Calculated properties

1. CsRbClI (R3m, No. 160): HSE06@PBE theoretical lowest direct band-gap energy E_dir 4.727 eV
2. GeSi2O6 (C2, No. 5), -2.4% biaxial strain in the (001) plane: HSE06@PBE theoretical band gap 6.8 eV
3. InAlS3 (P6_3/mmc, No. 194): revPBE+D3(BJ) volume 20 Å³/atom
4. TaNbW5Mo (R3m, No. 160): LDA (remark: doubtful) near-Fermi-level density of states (DOS, window half-width ≈ 0.2 eV) 0.380 states/eV per atom
5. SnSi5 (P21/m), -1% biaxial strain in the (001) plane: r2SCAN volume 22 Å³/atom
6. C2Si (Imm2, No. 44): PBE CBM effective mass 0.34 m₀
7. Mn3Ni6InGa2 (P-3m1, No. 164), -2.4% biaxial strain in the (0001) plane: PBE strain component in the direction normal to (0001) 2.223 %
8. GeSiO4 (P-3m1): PBE volume 19 Å³/atom
9. Bi3AsSeTe5 (Cm, No. 8): PBE+D3 theoretical band gap 0.5 eV
10. TiMoTe4 (P-6m2), +2% uniaxial strain along [1-100]: rev-vdW-DF2 near-Fermi-level density of states (DOS, window half-width ≈ 0.2 eV) 0.334 states/eV per atom, strain energy per atom 2.477 meV/atom, uniaxial stress (+ tensile, − compressive) 1.617 GPa
11. BaAlSiH (P3m1): PBE (remark: doubtful) static dielectric constant κ 20
12. KLaTi2O6 (P4/mmm, No. 123): r2SCAN (remark: doubtful) hole effective mass m_h* harmonically averaged over directions 1.143 m₀
13. Pb2Sn3C5 (C2, No. 5): revPBE theoretical band gap 0.0 eV
14. Cu4Zn4AsP3 (P-43m), -1.5% biaxial strain in the (001) plane: r2SCAN+rVV10 (remark: doubtful) strain energy per atom 2.306 meV/atom
15. YIn4N5 (I4/m, No. 87): mBJ hole effective mass m_h* harmonically averaged over directions 0.654 m₀
16. rhombohedral KNbO3 (R3m, No. 160): PBE theoretical band gap 2.1 eV
17. MnPdGe (P-62m, No. 189): PBE ρ 8.624 g/cm³, mean nearest-neighbor separation 2.576 angstrom, cell length a 7.012 angstrom, unit cell dimension c 3.174 angstrom, average of the 11 shortest interatomic distances from the Mn site 2.788 angstrom; vs observed: a = 6.639, c = 3.577 Å (diffraction)
18. MgZnTe2 (P3m1, No. 156): PBEsol (remark: doubtful) one-third of the trace of the high-frequency dielectric tensor 7.270
19. AlB3N4 (P-6m2, No. 187): PBE+D3(BJ) cell length a 2.706 angstrom, unit cell dimension c 12.90 angstrom, ρ 2.344 g/cm³, mean nearest-neighbor separation 1.562 angstrom
20. TaVS5 (I4mm, No. 107), at 1 GPa: PBE near-Fermi-level density of states (DOS, window half-width ≈ 0.2 eV) 0.561 states/eV per atom
21. fcc Hf: PBE transverse sound velocity v_t of the polycrystalline aggregate 1.873 km s⁻¹, Debye temperature derived from elastic moduli 220.8 K; vs observed: Hf (P63/mmc): Debye temperature = 252 K (low-temperature value); Hf (hcp, P63/mmc): transverse speed of sound = 2000 m/s
22. polarite (BiPd), +1.6% biaxial strain in the (100) plane: optB88-vdW theoretical band gap 0.0 eV; vs observed: unstrained BiPd (orthorhombic, Cmc21): band gap = 0 eV (a metal, no gap)
23. Janus SnSSe, -1.2% biaxial strain in the (0001) plane: GW (G0W0 from PBE) theoretical lowest direct band-gap energy E_dir 1.978 eV
24. SrTiO3 (R3m, No. 160): SCAN volume 12 Å³/atom; vs observed: SrTiO3 (Pm-3m): volume = 11.91 Å³/atom (diffraction)